Calculated properties

When cubic LiNbCoAl [F-43m, no. 216] is calculated with PET-OMat-S+D3(BJ) (machine-learned potential), the mean atomic volume is 12.7 Å³ per atom. We ran PET-OMat-S (machine-learned potential) on tetragonal Zn2SnSiAs4 [I-42m, no. 121] and found that its mean atomic volume is 24.2 Å³ per atom. We ran GGA-PBEsol on cubic KNaLiRhH6 [F-43m, no. 216] and found that its mean atomic volume is 10.5 Å³ per atom. When tetragonal MgMnSi [P4/nmm, no. 129] is calculated with MACE-MPA-0 (machine-learned potential), the mean atomic volume is 15.7 Å³ per atom. We ran MACE-MPA-0 (machine-learned potential) on cubic Y2IrNi [Fm-3m, no. 225] and found that its mean atomic volume is 20.1 Å³ per atom. When orthorhombic ordered PbSe0.5Te0.5 [Pmn21, no. 31] is calculated with r²SCAN, the mean atomic volume is 32.6 Å³ per atom. When cubic TiRuRhIn [F-43m, no. 216] is calculated with SevenNet-0 (machine-learned potential), the mean atomic volume is 15.8 Å³ per atom. We ran PET-OMAD-S (machine-learned potential) on monoclinic SrPt2SnAs [P21/m, no. 11] and found that its mean atomic volume is 21.0 Å³ per atom. When orthorhombic Zn2Cu3NiSe8 [Imm2, no. 44] is calculated with PET-OMat-S (machine-learned potential), the mean atomic volume is 20.0 Å³ per atom. Experimentally, Pb5S2I6 (C2/m) has a volume of 35.26 Å³/atom (diffraction). We ran rVV10 on monoclinic Pb5S2I6 [C2/m, no. 12] and found that its mean atomic volume is 36.8 Å³ per atom. We ran r²SCAN on trigonal Pd2CuAl3 [P-3m1, no. 164] and found that its mean atomic volume is 13.8 Å³ per atom. We ran EAM (force field) on WMo [Fd-3m] and found that its mean atomic volume is 15.9 Å³ per atom. When SrRhCoSn2 [P4/nmm] is calculated with r2SCAN+rVV10, the mean atomic volume is 20.8 Å³ per atom. Experiment gives BiInO3 (Pnma) a volume of 13.99 Å³/atom (diffraction). When orthorhombic BiInO3 [Pnma, no. 62] is calculated with MACE-MPA-0 (machine-learned potential), the mean atomic volume is 14.2 Å³ per atom. When rhombohedral InGa4PSb4 [R3m, no. 160] is calculated with r²SCAN, the mean atomic volume is 28.3 Å³ per atom. When cubic In3Sn [Pm-3m, no. 221] is calculated with DFT-LDA, the mean atomic volume is 25.1 Å³ per atom. We ran r²SCAN on orthorhombic ordered Cd0.75Hg0.25S [Amm2, no. 38] and found that its mean atomic volume is 25.6 Å³ per atom. When K2Sb2STe2Se [P1] is calculated with r²SCAN, the mean atomic volume is 36.6 Å³ per atom. We ran GGA-PBEsol on TiNbSi [P-62m] and found that its mean atomic volume is 15.5 Å³ per atom. We ran MACE-MPA-0 (machine-learned potential) on orthorhombic HfZrNi4Cu6 [Immm, no. 71] and found that its mean atomic volume is 13.4 Å³ per atom. When monoclinic Sc8Se6Te5S [Pm, no. 6] is calculated with HSE06+D3, the mean atomic volume is 26.8 Å³ per atom. When rhombohedral PdPbF6 [R-3m, no. 166] is calculated with r2SCAN+rVV10, the mean atomic volume is 13.1 Å³ per atom. We ran LC-ωPBE on orthorhombic GaAl3SbPAs2 [Amm2, no. 38] and found that its mean atomic volume is 22.9 Å³ per atom. We ran r²SCAN on trigonal Ba6Pt2Au [P-31m, no. 162] and found that its mean atomic volume is 47.6 Å³ per atom.